tantalum tungsten molybdenum phosphide (Ta₂WMoP₄) [#6] by PET-OMat-S (machine-learned potential) → GH 88.97 GPa, modulus of elasticity (Hill average) 228.5 GPa, ν (Hill average) 0.284, longitudinal wave speed cL in a polycrystal 5.357 km/s, aggregate shear-wave velocity VS 2.942 km/s, Debye temperature ΘD from the average sound velocity 392.0 K
La₂Co₃ intermetallic [#64], (001) plane strained biaxially by +1% by PET-OMat-S (machine-learned potential) → E_strain 0.508 meV per atom, average in-plane stress (tensile positive) 0.414 GPa
Nb (niobium) [#229] by DFT-PBEsol → ρ 8.847 g/cm³, average nearest-neighbor distance 2.830 angstrom, lattice constant a 3.267 angstrom, mean Nb-site bond distance (CN = 8) 2.830 angstrom [measured: density = 8.6 g/cm³ (fibre), a = 3.29 Å (bcc, 298 K)]
HfTa₃Si₂Ge₂ [#6] by DFT-PBEsol → mean density of states in a window of roughly ±0.2 eV centred on EF 0.542 states/eV per atom
W2Mo2Ru3Rh [Pm], -3.6% uniaxial strain along [100], other dimensions held by PET-OMat-S (machine-learned potential) → E_strain 25.48 meV per atom, axial stress under uniaxial loading (tensile positive) -15.98 GPa
lead tungsten oxide (Pb₂WO₅) [#12] by DFT-r2SCAN → calculated bandgap energy 3.25 eV [measured: band gap = 3.9 eV (powder, UV/Vis reflectance absorption edge)]
scandium aluminum nitride (ScAlN₂) [#123], [100] axis strained uniaxially by +2% by B3LYP → calculated smallest valence-to-conduction band gap at the same k-point 2.239 eV
MnFe₂Co intermetallic [#156] by SCAN (remark: doubtful: it includes the strain energy of another functional's geometry) → formation energy from the elements 0.38 eV per atom
Ca₃PSb [#25] by DFT-HSE06 (remark: doubtful: the step to a band edge, which was taken from another method's bands, may not hold here) → calculated smallest valence-to-conduction band gap at the same k-point 0.925 eV
VO₂ (vanadium dioxide) [#141] by CHGNet 0.3.0 (machine-learned potential) → average volume per atom 11.4 Å³/atom [measured: VO2 (P21/c): volume = 9.84 Å³/atom (diffraction)]
gallium aluminum antimonide (GaAlSb₂) [#160] by DFT-PBE → average volume per atom 30.2 Å³/atom
MgCd₃S₂Se₂ [#156] by PET-OMAD-S (machine-learned potential) → formation energy from the elements -0.76 eV per atom
tin rhenium sulfide (SnReS₄) [#10], external pressure of 4 GPa by rev-vdW-DF2 (remark: doubtful: the average over energy may be far from the value at the Fermi level itself, and can even change the other way) → mean density of states in a window of roughly ±0.2 eV centred on EF 0.586 states/eV per atom
ZrGeO₄ (zirconium germanate) [#150], external pressure of 0.5 GPa by MACE-MPA-0 (machine-learned potential) → average volume per atom 22.1 Å³/atom [measured: ZrGeO4 (I41/a) at ambient pressure: volume = 10.41 Å³/atom (diffraction)]
CuSbTe₂ (copper antimony ditelluride) [#160] by SCAN → calculated bandgap energy 0.00 eV
sodium silver indium sulfide (NaAgIn₂S₄) [#12], external pressure of 3 GPa by PW91 → calculated smallest valence-to-conduction band gap at the same k-point 1.177 eV
magnesium zinc oxide (MgZn₃O₄) [#8] by DFT-PBEsol → calculated smallest valence-to-conduction band gap at the same k-point 1.270 eV [measured: MgZn3O4 (alloy, P63mc): band gap = 3.83 eV (film, optical absorption)]
strontium titanium ruthenium oxide (Sr₂TiRuO₆) [#123], (001) plane strained biaxially by +3% by DFT-PBE → strain perpendicular to the (001) plane -1.541 %
PtNiGeSi [#6], (010) plane strained biaxially by -1% by DFT-PBE → average volume per atom 14.5 Å³/atom
GeS (germanium monosulfide), 2D form by LAK → IP 4.66 eV
theta-alumina, (001) plane strained biaxially by -3% by rigid-ion Morse (force field) → average volume per atom 8.6 Å³/atom [measured: unstrained Al2O3 (C2/m): volume = 9.37 Å³/atom (diffraction)]
wurtzite gallium phosphide, [11-20] axis strained uniaxially by +2.4% by PW91 → calculated smallest valence-to-conduction band gap at the same k-point 1.117 eV [measured: GaP (P63mc): band gap = 2.19 eV (nanostructure, film, 10 K, photoluminescence excitation)]
W₃MoS₃Se₅ [#156], under biaxial strain of -3.6% in the (0001) plane, other dimensions fixed by GFN1-xTB (tight binding) → calculated bandgap energy 0.41 eV
lead tin sulfide (PbSnS₂) [#12] by GLLB-SC → calculated bandgap energy 0.17 eV [measured: PbSnS2 (Pnma): optical gap = 1.05 eV]